Simulation summary

compound & symmetry & system & theory & calculated electronic band gap [eV] & experiment \\
\hline
rhombohedral graphite (C) & R-3m & -1.6% biaxial strain in the (0001) plane & LDA & 0.00 & unstrained C (diamond): band gap = 5.47 eV (near room temperature) \\
Ag$_2$NaTe$_2$Tl & No. 164 & constrained to the NaTlAu$_2$Te$_2$ lattice & B1WC & 1.09 & - \\
AgBCu$_2$ & No. 160 & constrained to the Pd$_2$AgB lattice & HISS & 0.00 & - \\
O$_8$PbSiSn$_2$ & No. 35 & - & r2SCAN & 1.04 & - \\
Ta5Ru & P4/mmm & - & PBEsol & 0.00 & - \\
N$_2$SeTi$_2$ & No. 164 & constrained to the Hf$_2$N$_2$Se lattice & HSE06 & 0.00 & - \\
ramsdellite TiO2 & Pnma & - & DD-RSH-CAM & 5.23 & TiO2 (anatase, I41/amd): band gap = 3.2 eV \\
SrH4O2Cl2 & C2/m & - & vdW-DF-C09 & 5.37 & - \\
AlGa$_2$N$_4$Sc & No. 65 & +1% (010) biaxial strain & r2SCAN & 0.86 & - \\
dimanganese boride (Mn$_2$B) & No. 140 & +2% (100) biaxial strain & HSE06 & 0.00 & unstrained Mn2B (phase not stated): band gap = 0 eV (a metal, no gap) \\
Ag$_3$BaSc$_2$ & No. 123 & constrained to the BaY$_2$Ag$_3$ lattice & HSE06 & 0.00 & - \\
barium sulfate (BaSO$_4$) & No. 141 & - & LDA & 5.55 & - \\
Hf$_2$N$_4$Ti$_3$ & No. 164 & - & r2SCAN & 0.00 & - \\
chalcostibite copper antimony disulfide & No. 62 & -2.4% (001) biaxial strain & WC & 0.66 & unstrained CuSbS2 (Pnma): band gap = 1.5 eV \\
Al$_5$As$_3$NP & No. 8 & - & r2SCAN0+SOC & 2.16 & - \\
CsRb2ReO4 & I-4 & +1.6% biaxial strain in the (001) plane & r2SCAN & 2.42 & - \\